DFT results

Hg2Mg2SSe3 (P3m1, no. 156) by mTASK -> computed Eg (direct) 1.074 eV
NiTi2W (Fm-3m, no. 225), uniaxial [001] strain of +1.5% by MACE-MPA-0 (machine-learned potential) -> volume 14.8 Å3/atom
MgInZr8Cu2 (I4/mmm) by DFT-LDA -> volume 19.7 Å3/atom
β-trisilicon tetranitride by DFT (PBEsol) -> minimum optical phonon frequency ω_min at the Γ point (imaginary modes negative) 173.9 cm-1, orientation-averaged phonon thermal conductivity at 300 K 155.1 W m-1 K-1, κL perpendicular to c at 300 K 104.9 W m-1 K-1, c-axis component of the lattice thermal conductivity tensor at 300 K 255.6 W m-1 K-1, average lattice thermal conductivity of the isotopically pure crystal at 300 K 161.8 W m-1 K-1; vs lab value: thermal conductivity 30 W/(m K) (ceramic, hot-pressed with sintering aids), thermal conductivity 69 W/(m K) (in the basal plane, 300 K), thermal conductivity 180 W/(m K) (β, single crystal, along c, single grain within a sintered ceramic, thermoreflectance microscopy)
BaIrF6 (barium hexafluoroiridate(IV)) (R-3m, no. 166), (11-20) biaxial strain, ε = +1.5% by DFT-LDA -> N(E) within ~0.2 eV of EF 0.963 states/eV per atom, spin polarisation of the electronic states near the Fermi level -92.44 %, maximum local spin moment 0.677 μB
Al2CdGaZn (I4mm, no. 107) by PET-OMAD-S (machine-learned potential) -> minimum optical phonon frequency ω_min at the Γ point (imaginary modes negative) 57.90 cm-1
BaO3Sn2 (C2/c, no. 15), [001], [010] shear strain component = +1.5% by DFT (PBEsol) -> computed Eg (direct) 1.513 eV
VAu5 (P2/m), +1.5% biaxial strain in the (001) plane by LDA (VWN) -> magnetic moment 0.00 μ_B/atom
Ba3Cu2O5S2Sc2 (I4/mmm, no. 139) by DFT (PBEsol) -> ΔHf -2.48 eV per atom
HfS3Se5Sn3 (P3m1, no. 156) by r2SCAN+SOC -> computed Eg (direct) 1.100 eV
Al4Co (R-3m, no. 166) by DFT (r2SCAN) -> theoretical density 3.841 g/cm^3, ⟨dNN⟩ 2.583 Å, length of lattice vector a 2.784 Å, unit cell dimension c 32.25 Å, average distance from the Co site to its 6 nearest neighbors 2.450 Å
Ta3Ru (Pm-3n) by HSE12s -> N(E) within ~0.2 eV of EF 0.510 states/eV per atom
ZnTe (zinc telluride) (P6422, no. 181), (11-20) biaxial strain, ε = -2.4% by DFT (r2SCAN) -> strain energy 10.28 meV atom⁻¹, mean in-plane stress (negative in compression) -2.699 GPa
Be5Cu (F-43m, no. 216) by MACE-MPA-0 (machine-learned potential) -> Hill-averaged shear modulus GH 131.3 GPa, modulus of elasticity (Hill average) 306.5 GPa, elastic constant C11 338.5 GPa, elastic constant C12 60.92 GPa, elastic constant C44 126.6 GPa, Hill-averaged Poisson ratio 0.167
CaGeIr2Ti (I-4m2, no. 119) by PET-OMat-S (machine-learned potential) -> volume 18.9 Å3/atom
YCu4Ga2 (I4/mmm) by PET-OMat-S (machine-learned potential) -> Hill-averaged shear modulus GH 42.11 GPa, modulus of elasticity (Hill average) 111.0 GPa, elastic constant C11 174.3 GPa, elastic constant C12 72.17 GPa, elastic constant C13 55.15 GPa, elastic constant C33 198.8 GPa